Calculated properties

Compound & Symmetry & Case & measured & Theory & Remark & Calculated band gap [eV] \\
\hline
scheelite-type MoCaO$_{4}$ & - & - & band gap = 3.87 eV (powder, optical band gap) & PBE+U & - & 3.44 \\
orthorhombic I & Cmce, #64 & after r2SCAN+rVV10 structural relaxation & band gap = 1.3 eV & B3LYP & it relaxed far from the starting structure & 2.01 \\
defect chalcopyrite Ga$_{2}$ZnS$_{4}$ & I$\bar{4}$, #82 & using the r²SCAN-relaxed structure & - & CAM-B3LYP & - & 6.25 \\
CoPS$_{3}$ & C2/m, #12 & - & - & BLYP & it relaxed far from the starting structure & 0.00 \\
orthorhombic CdCu$_{2}$GeS$_{4}$ & - & using the r²SCAN-relaxed structure & band gap = 2.05 eV (orthorhombic wurtzite-like, quoted from earlier experiment) & HISS & - & 2.22 \\
ilmenite NiTiO3 & R-3 & - & - & HSE06+D3 & D3 may have made this false & 4.38 \\
Nowotny–Juza ZnLiN & - & - & band gap = 1.98 eV (photoacoustic spectroscopy) & r²SCAN0 & - & 2.93 \\
Rb3Nb2AsSe11 & Cc & - & - & vdW-DF3-opt2 & - & 1.06 \\
Na$_{2}$Zn$_{3}$Se$_{4}$O$_{12}$ & C2/c, #15 & - & - & HSE06+D3 & - & 5.18 \\
TaCl$_{4}$ & C2/m, #12 & - & - & vdW-DF3-opt2 & - & 1.04 \\
sinoite (Si$_{2}$ON$_{2}$) & - & - & - & HSEsol & - & 6.55 \\
Hg$_{3}$Cs$_{2}$I$_{8}$ & Cm, #8 & after r2SCAN+rVV10 structural relaxation & - & PBE0 & it relaxed far from the starting structure & 3.28 \\
tetragonal WPbO$_{4}$ & - & - & optical gap = 4.3 eV (exciton peak from polarized reflectivity) & rVV10 & - & 3.20 \\
Ba$_{2}$B$_{6}$O$_{13}$H$_{4}$ & P2$_{1}$, #4 & - & - & HSEsol & - & 7.24 \\
tetragonal TlSe & - & - & band gap = 0.74 eV & r2SCAN & - & 0.36 \\
CsCl-type TlI & Pm$\bar{3}$m, #221 & - & TlI (Cmcm): band gap = 2.79 eV & B3LYP & - & 3.14 \\
Mo$_{3}$Ni$_{2}$O$_{8}$ & P6$_{3}$mc, #186 & geometry: r2SCAN+U & band gap = 1.7 eV (polar hexagonal A2Mo3O8 (kamiokite type), single crystal, optical transmittance) & r²SCAN+DMFT at 600 K, paramagnetic & - & 1.70 \\
Ba$_{3}$P$_{3}$O$_{10}$Cl & Pca2$_{1}$, #29 & - & - & HSEsol & - & 7.07 \\
Cu$_{4}$KAsS$_{4}$ & P2$_{1}$, #4 & - & - & optB86b-vdW & - & 1.19 \\
cubic BaZrO3 & Pm-3m & on the r2SCAN structure & band gap = 5.3 eV (cubic perovskite) & HSE06 & - & 4.69 \\
stibnite (Sb$_{2}$S$_{3}$) & - & after r2SCAN+rVV10 structural relaxation & band gap = 1.68 eV & G0W0@r²SCAN & - & 1.94 \\
LiNO3 & R-3c & - & - & r²SCANh & - & 4.78 \\
BaAg2SnS4 & I222 & on the r2SCAN structure & band gap = 1.88 eV (orthorhombic, single crystal) & CAM-B3LYP & - & 4.00 \\
Nowotny–Juza ZnLiP & - & using the r²SCAN-relaxed structure & band gap = 2.04 eV (half-Heusler) & r²SCAN0 & - & 2.71 \\